DFT results

In experiments on unstrained Br1 In1 (Cmcm), the smallest direct gap is 2.33 eV (2 K, polarised reflection). When Br1 In1 (space group Cmcm) (+2% uniaxial strain along [100]) is calculated with GW (G0W0@PBE), the calculated direct gap Eg,dir is 2.053 eV.

We ran DFT-HSE06 on Hf1 O6 Pb1 Sr2 (space group I4/m) (on the lattice of Sr2HfRuO6) and found that its calculated VBM–CBM gap is 4.70 eV.